Calculated properties

At the LDA level, ZnSe (R3m, No. 160) shows an effective mass of electrons of 0.09 mₑ. In experiments on ZnSe (F-43m), the electron mass is 0.13 m_e.

At the optB86b-vdW+U level, CdNiLa2O6 (R3, No. 146) (R3 atomic arrangement with 43% mixed pairs) shows an effective mass of electrons of 1.29 mₑ.

At the r²SCAN level, Sc4In3N7 (I4/mmm) (+1% biaxial strain in the (001) plane) shows an effective mass of electrons of 0.36 mₑ.

According to LDA, C6H4ClNO2 (P1) (at 2 GPa) has an effective mass of electrons of 3.40 mₑ.

According to r²SCAN+D3(BJ), In2TeSe (P63mc) has an effective mass of electrons of 0.10 mₑ.

According to r²SCAN, SnNa2Br4 (Cmmm, No. 65) has an effective mass of electrons of 0.56 mₑ.

According to HSE, AlN (Fm-3m) (-2% uniaxial strain along [110]) (remark: doubtful) has an effective mass of electrons of 0.38 mₑ.

According to HSE, fergusonite LaNbO4 (C2/c) (+0.75% shear strain between [100] and [010]) has an effective mass of electrons of 1.13 mₑ.

According to r²SCAN+D4, C4H4N6S5 (P2_1/c, No. 14) has an effective mass of electrons of 3.09 mₑ.

According to PBEsol+D3, Sn3As4 (P-43m, No. 215) (pressurized to 3 GPa) (remark: doubtful: the gap is so narrow that the bands may be inverted) has an effective mass of electrons of 0.23 mₑ.

At the r²SCAN level, AlGaY4N6 (C2/m, No. 12) (lattice fixed to that of Y4GaScN6) shows an effective mass of electrons of 0.36 mₑ.

At the GAM level, CdSn4Se2Te3 (R3m, No. 160) (remark: doubtful: it relaxed to a cell whose proportions differ from the given one's by over 8%) shows an effective mass of electrons of 0.28 mₑ.

According to rVV10, C4H10Se (P21) (at 2 GPa) has an effective mass of electrons of 0.97 mₑ.

According to GGA-PBEsol, Cs2NaInClF5 (I4mm) has an effective mass of electrons of 0.52 mₑ.

According to TPSS, Sn2PbBaO6 (Pmm2, No. 25) has an effective mass of electrons of 0.24 mₑ.

According to GGA-PBEsol, ZnHgMg3S5 (R3m, No. 160) has an effective mass of electrons of 0.18 mₑ.

At the r²SCAN level, HfSiC2 (P3m1, No. 156) (remark: doubtful) shows an effective mass of electrons of 0.82 mₑ.

According to r²SCAN, ZrHgCu2S2Te2 (C2, No. 5) has an effective mass of electrons of 0.36 mₑ.

According to r²SCAN, C14H10Br2 (P2_1/c, No. 14) (pressurized to 0.5 GPa) has an effective mass of electrons of 2.72 mₑ.

According to HSE06+D3, C10H4Cl2N4Se4 (P2_1/c, No. 14) (remark: doubtful) has an effective mass of electrons of 0.85 mₑ.

At the r²SCAN level, Au2MgSiSe4 (I-42m, No. 121) (remark: doubtful: the gap is so narrow that the bands may be inverted) shows an effective mass of electrons of 0.05 mₑ.

According to GLLB-SC, Zn3STe2 (P3m1, No. 156) (+1% strain along the [1-100] axis, no transverse cell relaxation) has an effective mass of electrons of 0.15 mₑ.

At the optB88-vdW level, YNa2SbO4 (P2/m, No. 10) shows an effective mass of electrons of 0.44 mₑ.

At the TM level, AgLuKFrCl6 (F-43m, No. 216) shows an effective mass of electrons of 0.36 mₑ.